DFT-PBE predicts that K2SiF6 (Fm-3m) (+0.5% biaxial strain in the (111) plane) has a calculated minimum direct energy gap of 8.126 eV. As measured, unstrained K2SiF6 (Fm-3m) has an optical gap of 9.6 eV (powder, 7.3 K, exciton peak in synchrotron VUV luminescence excitation spectrum).